Simulation summary

formula & symmetry & system & method & remark & ionization energy [eV] & experiment \\
\hline
As1 Ga3 Sb2(100) surface & I$\bar{4}$m2, tetragonal & t$_{film}$ = 8.5 Å & GGA-PBEsol & - & 4.57 & - \\
K1 Li2 Na1 Te2(110) surface & Pmma, orthorhombic & t$_{film}$ = 7.0 Å & PBE+D3(BJ) & - & 4.42 & - \\
Cd3 S2 Se1(11$\bar{2}$0) surface & P3m1, trigonal & t$_{film}$ = 8.5 Å & DFT-LDA & - & 6.03 & - \\
W2MoS3Se3 & Cm & sheet, 1 layer & PBE+D3(BJ) & doubtful & 5.27 & - \\
Bi4 Cl1 O4 P1(010) surface & C2/m, monoclinic & t$_{film}$ = 7.7 Å & GGA-PBEsol & - & 4.56 & - \\
Mg1 O4 Sn3 & Amm2, orthorhombic & ultrathin sheet, 2 monolayers & PBEsol+D3 & doubtful & 4.78 & - \\
In1 Sb1 Se3 & - & ultrathin sheet & r²SCAN & doubtful & 5.44 & - \\
B1 aluminum nitride(001) surface & - & t$_{film}$ = 6.1 Å & HSE06@PBE & - & 5.70 & AlN (P63mc): ionisation energy 9.5 eV (air-exposed epitaxial film, unchanged after sputter and anneal, synchrotron ARUPS) \\
GeSi2C2Sn & I-4m2 & (100) surface, 3.5 Å film & WC & - & 4.04 & - \\
Cs2 Pt3 S2 Se2(110) surface & Fmm2, orthorhombic & t$_{film}$ = 5.6 Å & PBE0@PBE & doubtful: the step to a band edge, which was taken from another method's bands, may not hold here & 4.48 & - \\
Ga1 In1 S1 Te1(100) surface & Pmn2$_{1}$, orthorhombic & t$_{film}$ = 6.1 Å & PBE0@PBE & - & 5.91 & - \\
In3P2As & I-4m2 & (100) surface, 6.4 Å film & HSE06@PBE & - & 5.45 & - \\
ordered Sc$_{0.75}$Al$_{0.25}$N(11$\bar{2}$0) surface & R$\bar{3}$m, rhombohedral & t$_{film}$ = 7.8 Å & GGA-PBEsol & - & 3.38 & - \\
ordered HgS$_{0.5}$Se$_{0.5}$(11$\bar{2}$0) surface & P3m1, trigonal & t$_{film}$ = 4.3 Å & HSEsol & - & 6.24 & - \\
Al2 As5 B3(11$\bar{2}$0) surface & R3m, rhombohedral & t$_{film}$ = 7.2 Å & GGA-PBE & - & 5.07 & - \\
ordered Hf$_{0.5}$Ti$_{0.5}$O$_{2}$(001) surface & P2$_{1}$, monoclinic & t$_{film}$ = 10.1 Å & MS2 & - & 4.55 & - \\
cristobalite-type boron arsenate(100) surface & - & t$_{film}$ = 4.5 Å & GGA-PBEsol & - & 6.46 & - \\
Se2 Sn1 Zn1 & R3m, rhombohedral & ultrathin sheet, 3 monolayers & PBE+D3(BJ) & doubtful & 4.05 & - \\
SnBiSbTe4 & C2/m & sheet, 1 layer & r²SCAN & doubtful & 5.02 & - \\
2H-WSSe & - & ultrathin sheet, 3 monolayers & DFT-LDA & doubtful & 4.05 & - \\
vacancy-ordered double perovskite cesium hexabromoplatinate(110) surface & - & t$_{film}$ = 7.8 Å & GGA-PBE & - & 6.36 & - \\
rhombohedral molybdenum disulphide & - & ultrathin sheet, 1 ML & DFT-LDA & - & 6.15 & MoS2 (2H monolayer, P63/mmc): ionisation energy 6.02 eV (monolayer, UPS) \\
Ge1 Si1 Sn1(100) surface & Ima2, orthorhombic & H-terminated 8.2 Å slab & r²SCAN & - & 4.63 & - \\
Hf1 Se6 Zr2 & P$\bar{3}$1m, trigonal & ultrathin sheet, 1 ML & r2SCAN+rVV10 & - & 5.85 & - \\
PdSeO$_{3}$ (palladium selenite) & P2$_{1}$/m, monoclinic & ultrathin sheet, 1 ML & LAK & - & 5.50 & - \\
t-hafnia(100) surface & - & t$_{film}$ = 10.7 Å & GGA-PBE & - & 5.64 & - \\
PtSe$_{2}$ (platinum diselenide) & - & ultrathin sheet & GGA-PBE & - & 5.78 & - \\
Br1 Hg2 P1(11$\bar{2}$0) surface & R3m, rhombohedral & t$_{film}$ = 4.3 Å & GGA-PBE & - & 5.83 & - \\
hexagonal diamond silicon(0001) surface & P6$_{3}$/mmc, hexagonal & H-terminated 12.7 Å slab & WC & - & 4.52 & - \\
AlTaO$_{4}$ (aluminum tantalate) & C2/m, monoclinic & (001) slab, t$_{film}$ = 12.3 Å & HSE03 & - & 7.77 & - \\
SiO$_{2}$ (silica) & I4$_{1}$/amd, tetragonal & (100) slab, t$_{film}$ = 7.0 Å & DFT-LDA & - & 7.42 & SiO2 (amorphous): ionisation energy 9.4 eV \\
MgZn3O4 & P3m1 & (11-20) surface, 4.9 Å film & PBE+D3 & - & 5.93 & - \\